Calculated properties

Task: estimate the DFT (PBE) result for SrH$_{2}$ (Fm$\bar{3}$m).
Answer: calculated bandgap energy 0.9 eV

Task: estimate the rVV10 result for a 2D slab of Sn$_{2}$Ge$_{2}$H (with Cl for the outermost H).
Answer: calculated bandgap energy 0.0 eV

Q: What does LDA (VWN) give for a 2D slab of BN (P$\bar{6}$m2) (2 layers)?
A: The calculated bandgap energy is 4.3 eV.
As measured, BN (P-6m2) has an optical gap of 6.15 eV (nanostructure, 1 layer, 4 K, deep-UV reflectance contrast).

Q: What does DFT (PBE) give for a (100)-oriented polar orthorhombic ZrO$_{2}$ surface (13.1 Å film) (remark: doubtful: the cells may differ in a second way, such as a distortion that only some of them made, so their differences needn't come from the stated change)?
A: The calculated bandgap energy is 3.6 eV.
In the lab, bulk ZrO2 (P21/c) shows a band gap of 5.5 eV.

Q: What does hybrid DFT (HSE06) give for ordered Hf$_{0.5}$Ti$_{0.5}$O$_{2}$ (P2$_{1}$/m)?
A: The calculated bandgap energy is 4.8 eV.
When Hf0.5Ti0.5O2 (orthorhombic, Pbcn) is measured, the optical gap is 3.42 eV (nanostructure, nanocrystalline sputtered film, allowed indirect transition, optical transmission).

Q: What does DFT (PBE) give for the (10-10) surface of TlIn (R-3m) (4.0 Å film)?
A: The calculated bandgap energy is 0.0 eV.
Experiment gives bulk TlIn (phase not stated) a band gap of 0 eV (a metal, no gap).

Task: estimate the HSE06@PBE result for a (001)-oriented wolframite-type ZnWO$_{4}$ surface (10.0 Å film).
Answer: calculated bandgap energy 5.1 eV

Q: What does DFT (PBE) give for the (11-20) surface of GeS (R3m) (5.6 Å film)?
A: The calculated bandgap energy is 0.9 eV.
When bulk GeS (phase not stated) is measured, the band gap is 1.65 eV (direct).

Task: estimate the SCAN result for a (11$\bar{2}$0)-oriented hexagonal-diamond Ge surface (4.0 Å film, hydrogen-capped).
Answer: calculated bandgap energy 3.0 eV

Q: What does DFT (PBEsol) give for Zn$_{3}$STe$_{2}$ (I$\bar{4}$m2)?
A: The calculated bandgap energy is 0.9 eV.

Task: estimate the HSE06@PBE result for a (11$\bar{2}$0)-oriented InAlO$_{3}$ surface (R3m) (6.5 Å film).
Answer: calculated bandgap energy 3.3 eV

Q: What does DFT (PBEsol) give for a (110)-oriented slab of CsCl (about 14 Å thick, with Br for the outermost Cl)?
A: The calculated bandgap energy is 4.1 eV.